{"compound": "caesium telluride (Cs2Te)", "space_group": "Pnma, #62", "method": "DFT (PBE)", "atomic volume [Å³ per atom]": 54.8}
{"compound": "bismuth orthoborate (BiBO3)", "space_group": "P3_2, #145", "method": "r²SCAN+rVV10", "density ρ [g/cm3]": 7.12, "atomization energy per atom [eV/atom]": 5.47}
{"compound": "Fe5NiAs6", "space_group": "C2/m, #12", "method": "DFT (r2SCAN)", "maximum on-site magnetic moment [μ_B]": 2.57, "saturation magnetisation μ_0M_s [T]": 0.17, "magnitude of the spin polarisation of the Fermi-level density of states [%]": 9, "min(E_non-FM) − E_FM [meV per magnetic atom]": -61.9}
{"compound": "CsMn4AsS3", "space_group": "I4mm, #107", "method": "DFT (r2SCAN)", "atomic volume [Å³ per atom]": 23.0}
{"compound": "orthorhombic tin(II) sulfide", "space_group": "Pnma, #62", "method": "hybrid DFT (HSE06)", "calculated minimum direct band gap [eV]": 1.48, "measured": "smallest direct gap = 1.3 eV (alpha-SnS, orthorhombic Pnma, single crystal, 300 K, spectroscopic ellipsometry)"}
{"compound": "Mn2CrO6", "space_group": "P-1, #2", "system": "transition: Néel", "method": "r²SCAN+U fit to orders", "T_N^MF (total-energy mapping) [K]": 247, "Curie-Weiss temperature from energy mapping [K]": 143, "spin-wave bandwidth (total-energy mapping method) [meV]": 130, "spin-wave velocity (total-energy mapping) [km/s]": 4.6}
{"compound": "MnTi(BO3)2", "space_group": "R-3, #148", "system": "gap: HSE06, wavelength: 589, thickness: 500", "method": "r²SCAN+U", "calculated Kane energy E_P of the lowest direct interband transition [eV]": 0.07}
{"compound": "TiBeB2", "space_group": "Cmcm, #63", "method": "DFT (r2SCAN)", "calculated band gap E_g [eV]": 0.00}
{"compound": "CaSiAs2", "space_group": "I-42d, #122", "method": "r²SCANh", "net magnetic moment μ [Bohr magnetons per atom]": 0.00}
{"compound": "Li7AlSi2", "space_group": "P2_1/m, #11", "method": "DFT (PBE)", "net magnetic moment μ [Bohr magnetons per atom]": 0.00}
{"compound": "LuFe4As2", "space_group": "P4_2/mnm, #136", "method": "DFT (r2SCAN)", "maximum on-site magnetic moment [μ_B]": 2.77, "saturation magnetisation μ_0M_s [T]": 1.18, "magnitude of the spin polarisation of the Fermi-level density of states [%]": 65, "min(E_non-FM) − E_FM [meV per magnetic atom]": 58.7}
{"compound": "RbNaMn2N2", "space_group": "P4/nmm", "method": "DFT (r2SCAN)", "calculated band gap E_g [eV]": 0.00}